{"compound": "Ga2Al3As4Sb", "space_group": "R3m", "method": "GGA-PBEsol", "lattice constant a [Å]": 4.087, "lattice constant c [Å]": 50.12, "density [g/cm³]": 4.411, "mean distance to the nearest neighbour [Å]": 2.478}
{"compound": "InAlN2", "space_group": "P3m1", "system": "+1% [0001] uniaxial strain, lateral dimensions fixed", "method": "GGA-PBEsol", "lowest optical phonon at the zone centre (negative if imaginary) [cm⁻¹]": 143.0}
{"compound": "La3Si2N3O4", "space_group": "Immm", "system": "+2.25% equibiaxial strain in (001)", "method": "GGA-PBE", "lattice constant a [Å]": 3.724, "lattice constant b [Å]": 3.811, "lattice constant c [Å]": 20.79, "density [g/cm³]": 6.519, "mean distance to the nearest neighbour [Å]": 2.110, "shortest distance from Si to its first shell of neighbours [Å]": 1.770}
{"compound": "matlockite-type SrFBr", "system": "uniaxial strain ε = -1% along [110]", "method": "r2SCAN meta-GGA", "mean electron mass [m_e]": 0.52}
{"compound": "face-centered cubic Pt", "method": "GGA-PBE", "elastic constant C44 [GPa]": 68.55, "experiment": "C44 = 76.5 GPa (single crystal, 300 K)"}
{"compound": "rock-salt LaAs", "system": "-3% equibiaxial strain in (001)", "method": "revPBE", "volume [Å³/atom]": 28.8, "experiment": "unstrained LaAs (Fm-3m): volume = 29.09 Å³/atom (diffraction)"}
{"compound": "HfCo2GeSi4", "space_group": "Pm", "method": "SevenNet-0 (machine-learned potential)", "remark": "without LO-TO splitting", "top optical phonon [cm-1]": 435}
{"compound": "CrMoN2", "space_group": "P-3m1", "system": "-2% biaxial strain in the (10-10) plane", "method": "GGA-PBEsol", "remark": "doubtful", "density of states within about 0.2 eV of the Fermi level [states/eV per atom]": 0.653, "mean Fermi velocity [10⁵ m/s]": 4.414}
{"compound": "MgCr2Se4", "space_group": "Fd-3m", "method": "GGA-PBE", "largest spin moment on one atom [μB]": 2.814}
{"compound": "NbWTe4", "space_group": "Pmn21", "system": "+2.4% equibiaxial strain in (100)", "method": "PBE+D3(BJ)", "longest distance from Nb to its first shell of neighbours [Å]": 2.944, "strain normal to the (100) plane [%]": -1.314}
{"compound": "CoTiF6", "space_group": "Fm-3m", "system": "-4.5% equibiaxial strain in (001)", "method": "AM05", "remark": "not the ground state", "density of states within about 0.2 eV of the Fermi level [states/eV per atom]": 0.743, "spin polarisation near the Fermi level [%]": -100, "largest spin moment on one atom [μB]": 2.695}
{"compound": "In2Te5", "space_group": "I4/m", "method": "HSE06@PBE", "calculated band gap [eV]": 1.24}
{"compound": "SrPbSnTiO6", "space_group": "I-4", "system": "+1.5% (100) biaxial strain, out-of-plane dimension fixed", "method": "GGA-PBE", "hole mass (harmonic mean over directions) [m_e]": 1.200}
{"compound": "Ru2GeSi", "space_group": "Pmn21", "system": "with the lattice vectors of Ni2GeSi", "method": "GGA-PBEsol", "density of states within about 0.2 eV of the Fermi level [states/eV per atom]": 0.776}
{"compound": "cubic LaAlO3", "space_group": "Pm-3m", "method": "GGA-PBEsol", "lowest optical phonon at the zone centre (negative if imaginary) [cm⁻¹]": 150.2}
{"compound": "Ta4CN", "space_group": "P31m", "system": "+0.5% equibiaxial strain in (0001)", "method": "GGA-PBEsol", "lattice constant a [Å]": 5.338, "lattice constant c [Å]": 9.768, "density [g/cm³]": 15.49, "mean distance to the nearest neighbour [Å]": 2.156, "shortest distance from N to its first shell of neighbours [Å]": 2.147, "longest distance from N to its first shell of neighbours [Å]": 2.169}
{"compound": "Sr2MnP2O9", "space_group": "P21/m", "method": "PBE+U", "energy of formation [eV/atom]": -2.91}
{"compound": "RuVO4", "space_group": "Cmmm", "system": "-0.5% equibiaxial strain in (001)", "method": "TPSS", "density of states within about 0.2 eV of the Fermi level [states/eV per atom]": 0.560}
{"compound": "GaAlNP", "space_group": "P3m1", "method": "GGA-PBE", "bulk modulus [GPa]": 106}
{"compound": "ZrTaC2", "space_group": "P4/mmm", "method": "GGA-PBE", "density of states within about 0.2 eV of the Fermi level [states/eV per atom]": 0.287, "mean Fermi velocity [10⁵ m/s]": 7.406}
{"compound": "Zn2PCl", "system": "two-dimensional structure", "method": "PBEsol+D3(BJ)", "remark": "doubtful", "electron affinity [eV]": 3.46}
{"compound": "Mg2TiGeO6", "space_group": "R3", "system": "at p = 10 GPa", "method": "r2SCAN meta-GGA", "change in volume [%]": -4.776}
{"compound": "CoNiAl3", "space_group": "R3m", "system": "-3% (0001) biaxial strain, out-of-plane dimension fixed", "method": "GGA-PBEsol", "calculated band gap [eV]": 0.00}
{"compound": "LiBF4", "space_group": "Cmcm", "method": "GGA-PBE", "energy of formation [eV/atom]": -2.95, "experiment": "LiBF4 (P3121): formation enthalpy = -1876 kJ/mol (298 K)"}
{"compound": "Co3Pt2Ni3", "space_group": "P-4m2", "system": "+0.8% equibiaxial strain in (001)", "method": "EAM (force field)", "volume [Å³/atom]": 11.7}
{"compound": "MgGeN2", "space_group": "P3m1", "system": "+0.5% equibiaxial strain in (0001)", "method": "mBJ", "calculated band gap [eV]": 1.12, "experiment": "MgGeN2 (Pna21): band gap = 4.28 eV (film, optical transmittance)"}
{"compound": "Al3NP2", "space_group": "P3m1", "system": "with the lattice vectors of Ga3NP2", "method": "rSCAN", "calculated band gap [eV]": 0.54}
{"compound": "white tin (Sn)", "system": "+2% (001) biaxial strain, out-of-plane dimension fixed", "method": "GGA-PBE", "remark": "doubtful", "energy relative to the unstrained cell [meV/atom]": 7.895}
{"compound": "B1 PbSe", "system": "uniaxial strain ε = -1.6% along [110]", "method": "GGA-PBEsol", "energy relative to the unstrained cell [meV/atom]": 1.322, "uniaxial stress, positive in tension [GPa]": -0.878}
{"compound": "MnP-type PdGe", "space_group": "Pnma", "method": "GGA-PBE", "lattice constant a [Å]": 5.876, "lattice constant b [Å]": 3.558, "lattice constant c [Å]": 6.347, "density [g/cm³]": 8.963, "mean distance to the nearest neighbour [Å]": 2.522, "shortest distance from Pd to its first shell of neighbours [Å]": 2.522, "experiment": "a = 5.782, b = 3.481, c = 6.259 Å (diffraction, on the paper's own axes)"}
{"compound": "Sn5Ge3O8", "space_group": "Cm", "method": "HSE06@PBE", "calculated band gap [eV]": 1.41}
{"compound": "Sr2HfTiO6", "space_group": "Fm-3m", "system": "+2.4% biaxial strain in the (001) plane", "method": "GGA-PBE", "mean in-plane stress, positive in tension [GPa]": 7.588}